DFT results

At the r²SCAN+rVV10 level, intermetallic Sr2Mg13Zn4 (C2/m) shows an incompressibility of 40 GPa. At the r2SCAN level, Sr3Fe2O5 (strontium iron oxide) (Immm) shows a heat of formation of -2.39 eV per atom. According to the study of a molecule's splitting in DFT (r²SCAN, on a path from the gas that only a learned potential relaxed), a (103)-oriented intermetallic BaPd2Zn2 surface (I4/mmm) (remark: on (103)) has an E_a(H2S(g) dissociative adsorption, r2SCAN) of 0.00 eV. According to r2SCAN, ZrV47N24 (zirconium vanadium nitride) (Cm) has an average volume per atom of 10.4 Å^3/atom. At the r2SCAN level, Ir3Zn (P63/mmc) shows a magnetic moment of 0.00 μB/atom. According to r2SCAN, the (041) facet of Ca5Ga2As6 (calcium gallium arsenide) (Pbam) has a workfunction of 4.12 eV. At the a hybrid's calculation of manganese's light (HSE06 ΔSCF on r²SCAN+U's structure, scaled to measurement) level, clinopyroxene CaGe2O6Zn shows a Mn²⁺ emission energy of 1.848 eV. At the r2SCAN level, the (010) facet of InAlN2 (indium aluminum nitride) (Pmc2_1) shows a surface energy of 1.71 J/m². According to r2SCAN, CoGdNaO6W (P2_1) has an ECS flatness of 1.29 and an area-weighted mean surface energy from the Wulff construction of 1.02 J/m². According to r²SCAN+rVV10, Sr2AuP (R-3m) has a density of 5.44 g cm⁻³, a ΔE vs. competing phases of 94 meV/atom and a cohesive energy of the solid of 3.81 eV per atom. At the r2SCAN level, Hf7TiO16 (P-1) shows a surface oxygen vacancy formation energy of 4.50 eV. At the HSE06 level, NaNbN2 (sodium niobium nitride) (R-3m) shows a calculated direct band gap of 2.22 eV and a calculated SOC-corrected band gap of 1.88 eV.